{"compound": "tetragonal ZrHfCN", "space_group": "No. 123", "method": "r2SCAN", "lattice constant a [Å]": 3.268, "lattice constant c [Å]": 4.608}
{"compound": "orthorhombic MgSiN2", "system": "(010) surface, film thickness 16.2 Å", "method": "PBE", "surface energy [J/m2]": 1.91}
{"compound": "monoclinic palladium tantalum niobium sulfide (PdTaNbS6)", "space_group": "No. 8", "system": "two-dimensional (2D) nanosheet, 1-layer-thick film", "method": "PBE+D3(BJ)", "work function [eV]": 5.51}
{"compound": "trigonal intermetallic Ni2Ga3", "space_group": "No. 164", "system": "(0001) surface, film thickness 14.8 Å", "method": "PBE", "work function [eV]": 4.45}
{"compound": "orthorhombic beryllium bromide (BeBr2)", "space_group": "No. 72", "method": "LDA", "computed band gap [eV]": 4.95}
{"compound": "ferroelectric NaNO2", "system": "(010) surface, film thickness 13.6 Å", "method": "r2SCAN", "electron affinity [eV]": 4.34}
{"compound": "trigonal ordered WS0.5Se1.5", "space_group": "No. 156", "system": "neutral antisite Se on the W sublattice (next to 6 Se), 24-atom host supercell, chemical potentials taken from the elemental phases", "method": "PBE", "remark": "doubtful: it includes the strain energy of another functional's geometry", "formation energy [eV]": 5.28}
{"compound": "orthorhombic tungsten iron boride (WFe2B3)", "space_group": "No. 38", "system": "neutral vacant B site (site 2 of 4), 36-atom host supercell, chemical potentials taken from the elemental phases", "method": "PBE", "formation energy [eV]": 0.81}
{"compound": "rhombohedral BiNa2SbO6", "space_group": "No. 146", "method": "PBE", "mean electronic relative permittivity": 3.956, "long-wavelength refractive index (mean over directions)": 1.989}
{"compound": "trigonal silver hydride (AgH)", "space_group": "No. 156", "system": "neutral vacant Ag site, 36-atom supercell, H-rich conditions", "method": "PBE+D4", "remark": "doubtful: it includes the strain energy of another functional's geometry", "formation energy [eV]": 1.24}
{"compound": "monoclinic HfGeSi4N8", "space_group": "No. 6", "method": "PET-OMat-S (machine-learned potential)", "highest zone-centre vibration of the computed cell [cm⁻¹]": 1053}
{"compound": "CaF2-type CoSi2", "system": "(111) surface, film thickness 9.3 Å", "experiment": "CoSi2 (Fm-3m): work function 4.55 eV (polycrystal)", "method": "PBEsol", "work function [eV]": 5.14}
{"compound": "cubic CsCdCl3", "space_group": "Pm-3m", "experiment": "a = 5.2 Å (diffraction); CsCdCl3 (P63/mmc): density 3.96 g/cm³ (single crystal, measured density)", "method": "PBEsol", "lattice constant a [Å]": 5.209, "density [g/cm³]": 4.133, "mean distance to the nearest neighbour [Å]": 2.820, "mean distance from Cs to its 12 nearest neighbours [Å]": 3.683}
{"compound": "orthorhombic ordered PbS0.2Se0.8", "space_group": "No. 71", "system": "(100) surface, film thickness 6.5 Å", "method": "SevenNet-l3i5 (machine-learned potential)", "surface energy [J/m2]": 0.49}
{"compound": "InGaMgO4", "space_group": "R3m", "system": "(11-20) surface, 5.0 Å film", "method": "MACE-MPA-0 (machine-learned potential)", "surface energy [J/m2]": 1.11}
{"compound": "eta2-CuAl", "system": "Co substitutional on Cu (site 3 of 3), sublattice concentration 1/15", "method": "PBE", "density of states within about 0.4 eV of the Fermi level [states/eV per atom]": 0.213}